Calculated properties

Calculations on the (110) face of Nb5Pd4As4 (niobium palladium arsenide) (space group I4/m) (14.8 Å film) with r²SCAN yield a mean distance to the nearest neighbour of 2.511 Å, a distance between the film's outermost nuclei of 14.26 Å and a shortest distance between two atoms of 2.374 Å.
Calculations on Ag2SnTe3 (silver tin telluride) (space group Cmc2_1) with HSE yield a formation energy of -0.2 eV per atom.
Calculations on the (10-11) face of Ba2SeH2 (space group P-3m1) (17.3 Å film) with HISS yield a theoretical band gap of 2.9 eV.
With GGA-PBEsol, we obtain for WAlO4 (tungsten aluminum oxide) (space group I4_1/a) a volume of 10 Å³ per atom. Experimentally, WAlO4 (C2/m) has a volume of 9.78 Å³/atom (diffraction).
Calculations on the (101) surface of Ag5Cu4 (space group I4/mmm) (11.3 Å film) with HSE yield a work function of 4.1 eV.
With MACE-MPA-0 (machine-learned potential), we obtain for the (100) face of ZrCoSi (zirconium cobalt silicide) (space group P4/nmm) (9.3 Å film) a surface energy of 2.4 J/m².
Calculations on Cu2ZrS3 (space group P21/m) with r²SCAN+D3(BJ) (remark: doubtful) yield a hole mass (harmonic mean over directions) of 1.012 m_e.
Calculations on the (11-20) surface of Cs4BeP2 (space group R-3m) (12.0 Å film) with r²SCAN+SOC yield an ionization energy of 2.1 eV.
With MS0, we obtain for the (010) surface of In2CrTeO8 (space group Cmmm) (3.4 Å film) a theoretical band gap of 0.8 eV.
Calculations on a Ti-on-Zn substitution in chalcopyrite zinc germanium arsenide (1 in 8) with r²SCAN+rVV10 yield a net spin moment of the cell of 2 μB and a largest spin moment on one atom of 1.266 μB.
With r²SCAN, we obtain for the neutral B vacancy in W3B (tungsten boride) (space group Cmcm) (24-atom cell, B-rich) a formation energy of 2.6 eV.
With r²SCAN+SOC, we obtain for a Zn-on-Al substitution in Mg-La-Al compound MgLa2Al (space group P4/mmm) (1 in 8) a substitution energy of 0.1 eV.
With HSEsol+SOC, we obtain for the (110) face of W-Ir-Ga compound WIr2Ga (space group P4/mmm) (8.0 Å film) a work function of 4.9 eV.
Calculations on the Sc-Ti-Pd compound ScTiPd6 (space group P4/mmm) with HSE (remark: doubtful) yield a density of states within about 0.4 eV of the Fermi level of 0.288 states/eV per atom.
With mBEEF, we obtain for In12GaSn3 (space group P4/mmm) (remark: doubtful) a density of states within about 0.4 eV of the Fermi level of 0.489 states/eV per atom.
Calculations on the (11-20) face of HgBiAs (mercury bismuth arsenide) (space group R3m) (8.0 Å film) with r²SCAN (remark: doubtful: it includes the strain energy of another functional's geometry) yield a surface energy of 0.1 J/m².
With GGA-PBEsol, we obtain for a neutral In vacancy (site 1 of 3) in RhIn6 (space group P4/mmm) (28-atom cell) a density of states within about 0.4 eV of the Fermi level of 0.463 states/eV per atom.
Calculations on the (100) face of CaRh2GaGe (calcium rhodium gallium germanide) (space group P4/nmm) (8.3 Å film) with r²SCAN-L yield a density of states within about 0.2 eV of the Fermi level of 0.455 states/eV per atom.
Calculations on orthorhombic barium disilicide (space group Pnma) with rSCAN yield a theoretical widest gap near the Fermi level of 0.997 eV and a theoretical gap between filled and empty levels of 0.997 eV. Measurements on it find a band gap of 1.3 eV.
Calculations on In3AlSb4 (indium aluminum antimonide) (space group R3m) with r²SCAN yield a lattice constant a of 4.569 Å and a lattice constant c of 44.74 Å.
With HISS, we obtain for InAl2B2As5 (space group P1) a theoretical widest gap near the Fermi level of 1.132 eV and a theoretical gap between filled and empty levels of 1.132 eV.
With PET-OMat-S (machine-learned potential), we obtain for a neutral Cu vacancy in LaCu4Al8 (space group Immm) (26-atom cell, from the pure elements) a formation energy of 1.0 eV.
With MS-B86bl, we obtain for an As-on-Se substitution in PdSe (palladium(II) selenide) (space group P4_2/mmc) (12.5% As) a density of states within about 0.4 eV of the Fermi level of 0.513 states/eV per atom.
Calculations on the neutral La vacancy in LaRh2GaGe (lanthanum rhodium gallium germanide) (space group I4mm) (25-atom cell) with HSE yield a density of states within about 0.4 eV of the Fermi level of 0.360 states/eV per atom.
Calculations on the Sc-Ti-Cu-Al compound ScTiCu4Al2 (space group I4_1/amd) with r²SCAN yield a formation energy of -0.4 eV per atom.
With evGW@r²SCAN, we obtain for K2PbMoWO8 (space group R3m) (remark: doubtful: the step to a band edge, which was taken from another method's bands, may not hold here) a theoretical band gap of 6.0 eV.
With MACE-MPA-0 (machine-learned potential), we obtain for the (001) face of Ti-Sn compound Ti2Sn (space group I4/mmm) (9.0 Å film) a surface energy of 2.3 J/m².
Calculations on the (11-20) face of Mg-Zn-Ga compound MgZnGa (space group P-6m2) (10.8 Å film) with HSEsol yield a work function of 4.3 eV.
With GGA-PBEsol, we obtain for a neutral Mg-on-Al antisite in Mg2IrAl3 (space group R-3m) (24-atom cell, from the pure elements) a formation energy of 0.5 eV.
Calculations on a neutral C interstitial in HfZrCoSi2 (space group C2/m) (30-atom cell) with r²SCAN yield a density of states within about 0.4 eV of the Fermi level of 0.511 states/eV per atom.
Calculations on Hf2SnS5Se (space group Cm) with r²SCAN+D3(BJ) yield a lattice constant a of 13.55 Å, a lattice constant b of 3.660 Å, a lattice constant c of 8.791 Å, a density of 5.654 g/cm³, a mean distance to the nearest neighbour of 2.553 Å and a β of the conventional cell of 105.6 °.
With HSE, we obtain for a Sb-on-Cu substitution (site 1 of 2) in orthorhombic Cu3AsS4 (1 in 12) a theoretical widest gap near the Fermi level of 1.299 eV and a theoretical gap between filled and empty levels of 1.299 eV. When undoped Cu3AsS4 (Pmn21) is measured, the band gap is 1.24 eV.